{"formula": "Co3Pt4Ni", "sg": "I4/mmm", "case": "(100) surface, 9.4 Å film", "xc": "GGA-PBEsol", "near-Fermi-level density of states (DOS, window half-width ≈ 0.2 eV) [states/eV per atom]": 1.323, "spin polarisation near the Fermi level [%]": -63.88, "largest single-site spin moment (m_max) [μB]": 2.071}
{"formula": "TiPtAu", "case": "(001)-oriented film, ~8 Å thick, indexed on the ordered crystal's axes, outermost Au replaced by Cu", "xc": "GGA-PBEsol", "near-Fermi-level density of states (DOS, window half-width ≈ 0.2 eV) [states/eV per atom]": 1.030}
{"formula": "WRu2Si", "sg": "P4/mmm", "xc": "DFT-LDA", "near-Fermi-level density of states (DOS, window half-width ≈ 0.2 eV) [states/eV per atom]": 0.570, "mean Fermi velocity ⟨vF⟩ [10⁵ m/s]": 5.328}
{"formula": "Hf3Pd2In3", "sg": "P-62m", "case": "(10-10) facet, film 19.3 angstroms in thickness", "xc": "GGA-PBEsol", "near-Fermi-level density of states (DOS, window half-width ≈ 0.2 eV) [states/eV per atom]": 0.721}
{"formula": "TiAu4", "sg": "I4/m", "case": "(100) surface, 12.9 Å film", "xc": "r2SCAN meta-GGA", "near-Fermi-level density of states (DOS, window half-width ≈ 0.2 eV) [states/eV per atom]": 0.511}
{"formula": "Ag3Zn3In", "sg": "P63/m", "case": "(0001) facet, film 11.6 angstroms in thickness", "xc": "rev-vdW-DF2", "near-Fermi-level density of states (DOS, window half-width ≈ 0.2 eV) [states/eV per atom]": 0.295}
{"formula": "Fe (elemental iron)", "sg": "R-3m", "case": "(0001) facet, film 19.3 angstroms in thickness", "xc": "AM05", "near-Fermi-level density of states (DOS, window half-width ≈ 0.2 eV) [states/eV per atom]": 1.305}
{"formula": "Heusler MnRu2Ga", "sg": "Fm-3m", "xc": "SOGGA", "remark": "not the ground state", "near-Fermi-level density of states (DOS, window half-width ≈ 0.2 eV) [states/eV per atom]": 0.366, "mean Fermi velocity ⟨vF⟩ [10⁵ m/s]": 3.385, "spin polarisation near the Fermi level [%]": 63.69, "largest single-site spin moment (m_max) [μB]": 2.553}
{"formula": "Rh4Co", "sg": "R-3m", "xc": "GGA-PBEsol", "near-Fermi-level density of states (DOS, window half-width ≈ 0.2 eV) [states/eV per atom]": 1.283, "spin polarisation near the Fermi level [%]": -9.34, "G_Hill [GPa]": 161.0, "Young's modulus (Voigt–Reuss–Hill average) [GPa]": 404.8, "C11 [GPa]": 527.9, "C12 [GPa]": 172.0}
{"formula": "Ni2ZrGe2", "sg": "P4/nmm", "xc": "r2SCAN meta-GGA", "near-Fermi-level density of states (DOS, window half-width ≈ 0.2 eV) [states/eV per atom]": 0.455}
{"formula": "LaTiNi2Ge2", "sg": "P-3m1", "xc": "GGA-PBEsol", "near-Fermi-level density of states (DOS, window half-width ≈ 0.2 eV) [states/eV per atom]": 0.642, "G_Hill [GPa]": 65.05, "Young's modulus (Voigt–Reuss–Hill average) [GPa]": 166.5, "C11 [GPa]": 246.3, "C12 [GPa]": 97.22, "C13 [GPa]": 72.66}
{"formula": "Hf2Ti3CN4", "sg": "I4mm", "case": "(110) facet, film 4.4 angstroms in thickness", "xc": "rMS-RPBEl", "remark": "doubtful", "near-Fermi-level density of states (DOS, window half-width ≈ 0.2 eV) [states/eV per atom]": 0.426}
{"formula": "MnGe (manganese monogermanide)", "sg": "P6/mmm", "xc": "GGA-PBEsol", "near-Fermi-level density of states (DOS, window half-width ≈ 0.2 eV) [states/eV per atom]": 0.714, "spin polarisation near the Fermi level [%]": 27.19, "largest single-site spin moment (m_max) [μB]": 1.908, "lab value": "MnGe (B20 cubic, P213): ordered moment = 1.83 μB (for Mn, 10 K, neutron powder diffraction)"}
{"formula": "VNi2Ge", "case": "(010) film, about 8 Å thick (on the ordered crystal's own axes), with Co for the outermost Ni", "xc": "r2SCAN meta-GGA", "near-Fermi-level density of states (DOS, window half-width ≈ 0.2 eV) [states/eV per atom]": 0.908}
{"formula": "Li3In2", "sg": "R-3m", "case": "(10-11) surface, 11.7 Å film", "xc": "WC", "near-Fermi-level density of states (DOS, window half-width ≈ 0.2 eV) [states/eV per atom]": 0.317}
{"formula": "YPtP", "sg": "P-6m2", "case": "(11-20) facet, film 12.2 angstroms in thickness", "xc": "WC", "near-Fermi-level density of states (DOS, window half-width ≈ 0.2 eV) [states/eV per atom]": 0.387}